With DFT-PBEsol, we obtain for CoPd (space group R-3m, rhombohedral) (+2% strain applied along the [0001] axis) an average DOS within approximately ±0.2 eV of the Fermi level of 1.103 states/eV per atom, a ⟨v_F⟩ of 3.570 10⁵ m/s, a spin polarization near the Fermi level of -72.29 %, a highest spin moment of any atom of 1.891 μ_B, an energy difference ΔE with respect to the unstrained lattice of 4.958 meV atom⁻¹ and a uniaxial normal stress (compression negative) of 6.304 GPa. In experiments on unstrained CoPd (alloy, Fm-3m), the ordered moment is 2 μB (for Co, neutron diffuse scattering). With PET-MAD-S 1.6 (machine-learned potential), we obtain for ordered IrGe0.5Si0.5 (space group P21, monoclinic) ((001) in-plane biaxial strain of +1.5%, no out-of-plane cell relaxation) an energy difference ΔE with respect to the unstrained lattice of 8.383 meV atom⁻¹ and an average in-plane stress (tensile positive) of 6.151 GPa. With DFT (LDA), we obtain for Sc4YN5 (space group C2/m) a formation enthalpy of -2.3 eV atom⁻¹. Calculations on W4HfCN4 (space group R3m, rhombohedral) with MACE-MPA-0 (machine-learned potential) (remark: without LO-TO splitting) yield an ω_max(Γ) of 604 cm⁻¹. Calculations on AuAgBrI (space group P3m1, trigonal) with PBE+D3(BJ) (remark: doubtful: the gap is so narrow that the bands may be inverted) yield an average electron effective mass of 0.16 m_e. With DFT-PBEsol, we obtain for TaWGe2Si2 (space group C2/m, monoclinic) ((010)-plane biaxial strain: +3%) (remark: doubtful: the k-mesh, or the interpolation on it, may be too coarse) an average DOS within approximately ±0.2 eV of the Fermi level of 0.283 states/eV per atom. With DFT-r2SCAN, we obtain for magnesium germanium nitride (space group R3m, rhombohedral) ((0001) in-plane biaxial strain of +1.5%, no out-of-plane cell relaxation) (remark: without LO-TO splitting) an ω_max(Γ) of 819 cm⁻¹. With DFT-PBE, we obtain for Tl2CdSnTe4 (space group I-42m, tetragonal) (-1.5% strain applied along the [110] axis) a directionally averaged hole effective mass (harmonic mean) of 0.425 m_e, an energy difference ΔE with respect to the unstrained lattice of 0.689 meV atom⁻¹ and a uniaxial normal stress (compression negative) of -0.409 GPa. Calculations on Sr2HfRuO6 (space group P4/mcc, tetragonal) ((001)-plane biaxial strain: +1.2%) with DFT-PBE yield an average in-plane stress (tensile positive) of 3.662 GPa. Calculations on corundum-type gallia with WC yield a theoretical VBM–CBM gap of 2.4 eV. Measurements on it find a band gap of 5.1 eV (α, corundum). Calculations on MnTe (space group Fm-3m) (at 3 GPa) with DFT-PBE yield a density of 6.709 g/cc, a mean nearest-neighbour distance of 2.827 Å and a minimum nearest-neighbour distance for Mn of 2.827 Å. Measurements on MnTe (α, NiAs type, P63/mmc) at ambient pressure find a density of 6.062 g/cm³ (298 K, X-ray unit cell volume). Calculations on Sc2In2As3N (space group I4/mmm, tetragonal) with PBEsol+SOC (remark: doubtful) yield an average DOS within approximately ±0.2 eV of the Fermi level of 0.167 states/eV per atom.